{"compound": "tetragonal NiCoZr2Sb2", "space_group": "I-42d, No. 122", "system": "(1 1 0) facet, 8.5 Å film", "method": "r2SCAN", "near-Fermi-level density of states (DOS, window half-width ≈ 0.2 eV) [states/eV per atom]": 0.513}
{"compound": "Mo2Ga2C", "space_group": "P63/mmc", "system": "Re substituting for Mo, 1 in 16", "method": "r2SCAN", "near-Fermi-level density of states (DOS, window half-width ≈ 0.4 eV) [states/eV per atom]": 0.377}
{"compound": "CaCuW2O8", "space_group": "P-1", "system": "neutral Cu-on-W antisite, 36-atom cell", "method": "HSEsol", "remark": "doubtful", "calculated widest band gap in the vicinity of the Fermi level [eV]": 1.805}
{"compound": "Au8Ag2InSn", "space_group": "C2/m", "method": "PET-MAD-S 1.6 (machine-learned potential)", "bulk modulus B [GPa]": 101}
{"compound": "trigonal Sn2AuNi2", "space_group": "P3m1, No. 156", "system": "(11-20) facet, 6.4 Å film", "method": "LDA", "remark": "doubtful: it includes the strain energy of another functional's geometry", "surface formation energy [J/m2]": 1.47}
{"compound": "monoclinic CuPt4", "space_group": "C2/m, No. 12", "system": "substitutional Fe impurity at the Cu site, 1 in 6", "method": "r2SCAN", "spin polarization P close to the Fermi level [%]": -5.23, "total magnetization of the cell [Bohr magnetons]": 7.336, "largest atomic spin magnetic moment [Bohr magnetons]": 3.551}
{"compound": "Sc3Ir2Co", "space_group": "P-3m1", "system": "(10-10) surface, 7.7 Å film", "method": "MACE-MPA-0 (machine-learned potential)", "surface formation energy [J/m2]": 1.81}
{"compound": "orthorhombic SnZr3N", "space_group": "Cmcm, No. 63", "system": "(1 0 0) facet, 3.4 Å film", "method": "r²SCAN+rVV10", "surface formation energy [J/m2]": 1.93}
{"compound": "triclinic IrBa8O2", "space_group": "P-1, No. 2", "method": "HISS", "near-Fermi-level density of states (DOS, window half-width ≈ 0.4 eV) [states/eV per atom]": 0.716}
{"compound": "CsHg2TlTe3Se", "space_group": "P1", "method": "HSE06", "remark": "doubtful: it includes the strain energy of another functional's geometry", "CsHg2TlTe4–CsHg2TlSe4 mixing energy (I222 endmembers as reference) [meV/atom]": 3.383}
{"compound": "rhombohedral barium nickel vanadate (BaNi2V2O8)", "space_group": "R-3, No. 148", "method": "r2SCAN", "largest atomic spin magnetic moment [Bohr magnetons]": 1.624, "measured": "ordered moment 1.55 μB (for Ni, 8 K, neutron powder diffraction)"}
{"compound": "monoclinic NiMnIn2O6", "space_group": "P2_1/c, No. 14", "method": "PBEsol", "net magnetization [μB/atom]": 0.50}
{"compound": "orthorhombic NiPtCo4", "space_group": "Pmm2, No. 25", "system": "(1 1 0) facet, 4.1 Å film", "method": "PBEsol", "mean nearest-neighbor separation [Å]": 2.386, "slab thickness between the outermost nuclei [Å]": 2.192, "shortest nearest-neighbor distance [Å]": 2.341}
{"compound": "trigonal VTiS2", "space_group": "P-31m, No. 162", "method": "PBEsol", "mean atomic volume [Å³ per atom]": 13.6}
{"compound": "trigonal PdPtTe3S", "space_group": "P3m1, No. 156", "system": "2D slab, 1 layer", "method": "HISS+SOC", "remark": "doubtful", "workfunction [eV]": 4.24}
{"compound": "orthorhombic Pd2LaSbP", "space_group": "Cmme, No. 67", "system": "substitutional Ag impurity at the Pd site (5-fold site), 1 in 12", "method": "WC", "near-Fermi-level density of states (DOS, window half-width ≈ 0.4 eV) [states/eV per atom]": 0.404}
{"compound": "Mg4Zn4SeTe7", "space_group": "Pmm2", "method": "HSE06", "bulk modulus B [GPa]": 43}
{"compound": "KO3I", "space_group": "P21/m", "method": "PBEsol", "highest phonon frequency at q = 0 for the cell used in the calculation [cm-1]": 773.3}
{"compound": "tetragonal RhIr2", "space_group": "I4/mmm, No. 139", "system": "(1 1 0) facet, 9.5 Å film", "method": "r2SCAN", "surface formation energy [J/m2]": 2.99}
{"compound": "wurtzite magnesium telluride", "system": "substitutional Hf impurity at the Mg site, 1 in 18", "method": "r2SCAN", "total magnetization of the cell [Bohr magnetons]": 2, "largest atomic spin magnetic moment [Bohr magnetons]": 1.146}
{"compound": "monoclinic Nb7Ta2", "space_group": "C2/m, No. 12", "system": "(0 1 0) facet, 4.6 Å film", "method": "r2SCAN", "workfunction [eV]": 4.51}
{"compound": "monoclinic As4O2SeS3", "space_group": "Cm, No. 8", "method": "DSH", "calculated band gap [eV]": 1.95}
{"compound": "Bi2Se2Te", "space_group": "Immm", "system": "(100) surface, 8.5 Å film", "method": "HSE06", "calculated band gap [eV]": 1.61, "measured": "bulk Bi2Se2Te (alloy, R-3m): band gap 0.25 eV (ARPES at 10-80 K)"}
{"compound": "Heusler GaMnCo2", "space_group": "Fm-3m, No. 225", "system": "substitutional Ni impurity at the Ga site, 25% Ni", "method": "rev-vdW-DF2", "near-Fermi-level density of states (DOS, window half-width ≈ 0.4 eV) [states/eV per atom]": 0.905, "spin polarization P close to the Fermi level [%]": 17.53, "total magnetization of the cell [Bohr magnetons]": 18.77, "largest atomic spin magnetic moment [Bohr magnetons]": 2.646}
{"compound": "orthorhombic platinum silicide", "space_group": "Pnma, No. 62", "system": "substitutional Cu impurity at the Pt site, 25% Cu", "method": "r2SCAN", "near-Fermi-level density of states (DOS, window half-width ≈ 0.4 eV) [states/eV per atom]": 0.270}
{"compound": "orthorhombic AlPtIr2Mo12", "space_group": "Pmm2, No. 25", "system": "neutral Ir vacancy (site 1 of 2), 32-atom cell", "method": "r2SCAN", "near-Fermi-level density of states (DOS, window half-width ≈ 0.4 eV) [states/eV per atom]": 0.826}
{"compound": "L21 GaNi2Ta", "system": "(1 1 0) facet, 4.2 Å film", "method": "r²SCAN+rVV10", "surface formation energy [J/m2]": 2.31}
{"compound": "cubic MgS2", "space_group": "Pa-3, No. 205", "method": "SevenNet-0 (machine-learned potential)", "formation enthalpy [eV/atom]": -0.90}
{"compound": "tetragonal Cu2NiIr", "space_group": "P4mm, No. 99", "system": "(1 1 0) facet, 9.2 Å film", "method": "PBEsol", "workfunction [eV]": 5.13}
{"compound": "tetragonal gallium arsenide (GaAs)", "space_group": "P4_2/mnm, No. 136", "system": "(1 0 0) facet, 10.4 Å film", "method": "HSEsol", "ionization potential (IP) [eV]": 5.52, "measured": "GaAs (F-43m): ionisation energy 5.4 eV (single crystal, (100) face, 298 K, photoemission yield spectroscopy)"}
{"compound": "rhombohedral WNb2TaS8", "space_group": "R3m, No. 160", "method": "vdW-DF-cx", "near-Fermi-level density of states (DOS, window half-width ≈ 0.4 eV) [states/eV per atom]": 0.529}
{"compound": "trigonal BaSbAsO6", "space_group": "P312, No. 149", "method": "HSE06", "mean atomic volume [Å³ per atom]": 14.6}